Computed values

Task: estimate the PBEsol+DMFT result for monoclinic ordered HfZr0.5Ti0.5N in P2/m (superlattice period 2 + 2).
Answer: largest lasting moment of a d shell in the paramagnet 0.142 μB, largest instantaneous moment of a d shell 1.488 μB and mass enhancement of the quasiparticles 1.060

Task: estimate the HSEsol result for monoclinic ordered Ba0.75Sr0.25CaSi in Pm.
Answer: computed band gap 0.67 eV

Q: What does r²SCAN+rVV10 give for TiSe2 in R-3m?
A: The volume is 22.4 Å³/atom.
Experiment gives TiSe2 (P-3m1) a volume of 21.60 Å³/atom (diffraction).

Task: estimate the r²SCAN result for Mn2Co2SiGe in P-3m1 (2 + 2 superlattice).
Answer: density of states within about 0.4 eV of the Fermi level 0.492 states/eV per atom, spin polarisation near the Fermi level -16.04 % and largest spin moment on one atom 3.586 μB